Computed values

crystal & space group & system & functional & remark & top zone-centre optical mode [cm-1] & lab value \\
\hline
SbS$_2$ & C2/m & +1% biaxial strain in the (001) plane, other dimensions held & r2SCAN+D3(BJ) & doubtful: the cell may not be fully relaxed; without LO-TO splitting & 482 & - \\
CaAuCsTe$_2$ & Cmme & - & HSE06 hybrid DFT & without LO-TO splitting & 227 & - \\
ordered Ti$_{0.5}$Zr$_{0.5}$S$_{0.5}$Se$_{1.5}$ & P3m1 & - & r2SCAN+D3(BJ) & without LO-TO splitting & 332 & - \\
SrCs$_2$S$_2$O$_8$ & R$\bar{3}$m & - & MACE-MPA-0 (machine-learned potential) & without LO-TO splitting & 1086 & - \\
L12 ZrAl3 & Pm-3m & at 12 GPa & vdW-DF3-opt1 & without LO-TO splitting & 378 & - \\
ordered AlP$_{0.5}$As$_{0.5}$ & P3m1 & -2.4% biaxial strain in the (0001) plane & DFT (PBEsol) & without LO-TO splitting & 434 & - \\
Zn$_3$Al & R$\bar{3}$m & - & PET-OMat-S (machine-learned potential) & doubtful: the cells may differ in a second way, such as a distortion that only some of them made, so their differences needn't come from the stated change; without LO-TO splitting & 241 & - \\
CaSnN2 & I-42d & - & PET-OMat-S (machine-learned potential) & doubtful: it relaxed to a cell whose proportions differ from the given one's by over 8%; without LO-TO splitting & 615 & - \\
Al$_2$Ti$_6$O & P$\bar{3}$m1 & - & HSE06 hybrid DFT & without LO-TO splitting & 470 & - \\
osbornite (titanium mononitride) & - & - & HSE06 hybrid DFT & without LO-TO splitting & 550 & - \\
FeLaBa$_2$O$_6$ & Fm$\bar{3}$m & - & HSE06 hybrid DFT & not the ground state; without LO-TO splitting & 702 & - \\
argentous oxide (Ag$_2$O) & Fm$\bar{3}$m & - & HSE06 hybrid DFT & without LO-TO splitting & 107 & Ag2O (Pn-3m): highest zone-centre phonon 540 cm⁻¹ (powder, 300 K, far-infrared absorption) \\
La$_3$Sb$_2$Te & P$\bar{3}$m1 & - & HSE06 hybrid DFT & without LO-TO splitting & 147 & - \\
Sn$_2$NiFeNb$_2$ & I$\bar{4}$2d & - & PET-OMat-S (machine-learned potential) & without LO-TO splitting & 276 & - \\
InIr$_3$ & Pm$\bar{3}$m & - & r2SCAN meta-GGA & without LO-TO splitting & 201 & - \\
ZrTiTe4 & C2/m & +2.4% uniaxial strain along [100], other dimensions held & r2SCAN+D3(BJ) & without LO-TO splitting & 242 & - \\
L10 CoPt & P4/mmm & +2% uniaxial strain along [001] & r2SCAN meta-GGA & without LO-TO splitting & 201 & - \\
InYKCsCl$_6$ & R3 & - & r2SCAN meta-GGA & without LO-TO splitting & 266 & - \\
ZnHgMgSe$_3$ & P3m1 & - & DFT (PBEsol) & without LO-TO splitting & 290 & - \\
Zn$_5$Cd$_2$S$_7$ & R3m & - & DFT (PBEsol) & without LO-TO splitting & 343 & - \\
PbB$_2$GeO$_6$ & R$\bar{3}$ & - & r2SCAN meta-GGA & without LO-TO splitting & 1237 & - \\
TiAl2 & P6222 & on the lattice of TiSi2 & PET-MAD-S 1.6 (machine-learned potential) & without LO-TO splitting & 463 & - \\
Zn$_3$Pb$_2$S$_3$Se$_2$ & R3m & - & DFT (PBEsol) & without LO-TO splitting & 301 & - \\
Al$_5$Pt$_4$Cu & P4/m & - & DFT (PBEsol) & without LO-TO splitting & 353 & - \\